With HSE06, with r²SCAN's spin-orbit correction, we obtain for Ag2ZnGeTe4 in I-4 a calculated band gap E$_{g}$ in the photovoltaic cell of 0.69 eV.
Calculations on SrSnS3 in Pnma with HSE06, with r²SCAN's spin-orbit correction yield a calculated band gap E$_{g}$ in the photovoltaic cell of 1.63 eV.
Calculations on ordered AgI$_{1.5}$Cl$_{0.5}$ in P-1, no. 2 with HSE06, with r²SCAN's spin-orbit correction yield a calculated band gap E$_{g}$ in the photovoltaic cell of 1.65 eV.
When SbSiTe3 (R-3) is measured, the band gap is 0.6 eV (powder, optical absorption edge). With HSE06, with r²SCAN's spin-orbit correction, we obtain for SbSiTe₃ in R-3 a calculated band gap E$_{g}$ in the photovoltaic cell of 0.70 eV.
Experimentally, BAs (F-43m) has a band gap of 1.81 eV (cubic). With HSE06, with r²SCAN's spin-orbit correction, we obtain for cubic boron monoarsenide a calculated band gap E$_{g}$ in the photovoltaic cell of 1.76 eV.
Calculations on barium molybdenum nitride (Ba$_{3}$MoN$_{4}$) in Pbca, no. 61 with HSE06, with r²SCAN's spin-orbit correction yield a calculated band gap E$_{g}$ in the photovoltaic cell of 2.80 eV.
With HSE06, with r²SCAN's spin-orbit correction, we obtain for CdAlSbS in Pca21 (light: sun, lifetime: 1, gap: HSE06, bands: semilocal) a calculated band gap E$_{g}$ in the photovoltaic cell of 1.82 eV.
Calculations on Cu₂MgSiTe₃S in #8 with HSE06, with r²SCAN's spin-orbit correction yield a calculated band gap E$_{g}$ in the photovoltaic cell of 1.70 eV.
Calculations on hexagonal ErInO$_{3}$ with HSE06, without spin-orbit coupling (remark: 4f levels left out) yield a calculated band gap E$_{g}$ in the photovoltaic cell of 3.51 eV.
Calculations on PbP$_{2}$S$_{6}$ in R3, no. 146 with HSE06, with r²SCAN's spin-orbit correction yield a calculated band gap E$_{g}$ in the photovoltaic cell of 1.05 eV.
Calculations on Sr$_{5}$Bi$_{2}$Te$_{2}$S$_{6}$ in P-3m1, no. 164 (light: sun, lifetime: 1, gap: G0W0, bands: semilocal) with G0W0 from r²SCAN, with r²SCAN's spin-orbit correction yield a calculated band gap E$_{g}$ in the photovoltaic cell of 0.92 eV.
Calculations on intermetallic Sr$_{2}$Sn in Pnma, no. 62 (light: 638, lifetime: 1, gap: HSE06, bands: semilocal, shift: -0.09) with HSE06, with r²SCAN's spin-orbit correction and a shift set by hand (remark: with an input set by hand) yield a calculated band gap E$_{g}$ in the photovoltaic cell of 0.47 eV.
Calculations on TiSn4O10 in P-1 with HSE06, with r²SCAN's spin-orbit correction yield a calculated band gap E$_{g}$ in the photovoltaic cell of 3.70 eV.
Calculations on SrSm2Al2O7 in I4/mmm with HSE06, without spin-orbit coupling (remark: 4f levels left out) yield a calculated band gap E$_{g}$ in the photovoltaic cell of 5.06 eV.
With HSE06, without spin-orbit coupling, we obtain for calcium copper zinc phosphide (Ca$_{2}$CuZn$_{2}$P$_{3}$) in P6$_{3}$/mmc, no. 194 a calculated band gap E$_{g}$ in the photovoltaic cell of 0.87 eV.
As measured, GeS (Pnma) has a band gap of 1.6 eV. With HSE06, with r²SCAN's spin-orbit correction, we obtain for orthorhombic germanium(II) sulfide a calculated band gap E$_{g}$ in the photovoltaic cell of 1.68 eV.